Crystal & Symmetry & System & Functional & Remark & Result & experimental value \\
\hline
1T-PtSe$_2$ & - & isolated sheet, 1-layer & LDA & - & calculated band gap E$_g$ 1.25 eV & PtSe2 (1T monolayer, P-3m1): band gap 1.9 eV (monolayer, film, 8.5 K, scanning tunneling spectroscopy) \\
TiCrAlC(10-10) surface & No. 164 & 5.1-Å-thick slab & GGA-PBE & doubtful & electronic density of states near the Fermi level (within about 0.2 eV) 0.985 states/eV per atom & - \\
ZrTiO$_4$(001) surface & No. 13 & 10.2-Å-thick slab & GGA-PBEsol & - & average nearest-neighbor distance ⟨d$_{NN}$⟩ 1.928 Å; slab thickness d between the centres of the outermost atoms 8.620 Å; shortest nearest-neighbor distance 1.793 Å & - \\
InGaN$_2$ & No. 31 & - & HSE06@PBE & - & calculated band gap E$_g$ 1.30 eV & In0.5Ga0.5N (alloy, wurtzite, P63mc): band gap 1.75 eV (film, 295 K, optical absorption) \\
HfZrSiGeO$_8$ & No. 82 & - & r²SCAN & doubtful: it includes the strain energy of another functional's geometry & formation energy from the elements -3.14 eV/atom & - \\
Pb2SSe & R-3m & - & GGA-PBEsol & - & calculated E$_g$ (direct) 0.372 eV & PbS0.5Se0.5 (alloy, Fm-3m): band gap 0.33 eV (300 K) \\
In2Ga3N5 & R3m & neutral N vacancy (site 1 of 5), 30-atom cell & GGA-PBEsol & doubtful: the moment doesn't fit the electron count, so bands are partly filled on this k-mesh & total spin moment m$_s$ of the cell 0.645 Bohr magnetons; maximum local spin moment 0.069 Bohr magnetons & - \\
InGaPAs(11-20) surface & No. 160 & 6.1-Å-thick slab & HSE & - & valence band maximum below the vacuum level 5.47 eV & - \\
Fe(111) surface & No. 225 & 5.9-Å-thick slab & r²SCAN & doubtful: it includes the strain energy of another functional's geometry & surface energy γ 2.89 J m-2 & Fe (Im-3m): mean surface energy 1.95 J/m² \\
HfSn$_3$S$_4$Se$_4$ & No. 6 & - & PBE+D3(BJ) & - & formation energy from the elements -0.68 eV/atom & - \\
Ru$_2$CoNi(110) surface & No. 47 & 8.4-Å-thick slab & GGA-PBEsol & - & surface energy γ 2.51 J m-2 & - \\
MgSnO$_2$(010) surface & No. 11 & 7.0-Å-thick slab & GGA-PBEsol & - & valence band maximum below the vacuum level 4.62 eV & - \\
rock-salt LaSe(110) surface & No. 225 & 12.8-Å-thick slab & MACE-MPA-0 (machine-learned potential) & - & surface energy γ 0.84 J m-2 & - \\
InHF2 & P4/mmm & - & PET-MAD-S 1.6 (machine-learned potential) & - & V/N 16.2 A^3/atom & - \\
BeTe(110) surface & No. 216 & 9.9-Å-thick slab & GGA-PBE & - & valence band maximum below the vacuum level 5.25 eV & - \\
Ge2Sc2Se5 & P-3m1 & sheet, 2 layers & HSE & - & EA 4.72 eV & - \\
HfCoSi & F-43m & Zr substituting for Hf, 1 in 8 & GGA-PBEsol & - & lattice constant a 5.725 Å; average of the 4 shortest interatomic distances from the doping site 2.485 Å; relative variation of the volume per atom 0.169 % & - \\
monoclinic HfO$_2$(001) surface & No. 14 & 5.3-Å-thick slab & GGA-PBE & doubtful: the cells may differ in a second way, such as a distortion that only some of them made, so their differences needn't come from the stated change & valence band maximum below the vacuum level 7.06 eV & - \\
Si$_4$Ge$_3$Sn & No. 156 & neutral Si vacancy defect ($\mathrm{Vac_{Si}}$) (next to 4 Si), periodic cell with 32 atoms & r²SCAN & - & electronic density of states near the Fermi level (within about 0.4 eV) 0.124 states/eV per atom & - \\
La$_2$Zr$_2$O$_7$ & No. 227 & - & GGA-PBEsol & - & formation energy from the elements -3.62 eV/atom & formation enthalpy -4102 kJ/mol, or -3.865 eV/atom (powder, 298 K, high-temperature oxide melt drop solution calorimetry) \\
TiCrN$_2$ & No. 123 & - & SevenNet-0 (machine-learned potential) & - & G$_{VRH}$ 88.36 GPa; E$_{Hill}$ 242.7 GPa; elastic tensor component C$_{11}$ 417.5 GPa; elastic tensor component C$_{12}$ 324.9 GPa; elastic tensor component C$_{13}$ 194.2 GPa; elastic tensor component C$_{33}$ 614.7 GPa & - \\
Hf$_3$ZrS$_5$Se$_3$ & No. 6 & isolated sheet, 1-layer & r²SCAN+D3(BJ) & - & formation energy from the elements -1.68 eV/atom & - \\
AgAl(10-11) surface & No. 166 & 5.1-Å-thick slab & r²SCAN & doubtful: it includes the strain energy of another functional's geometry & surface energy γ 0.90 J m-2 & - \\
CdZnSe$_2$(11-20) surface & No. 160 & 10.3-Å-thick slab & HSE06@PBE & - & EA 3.91 eV & - \\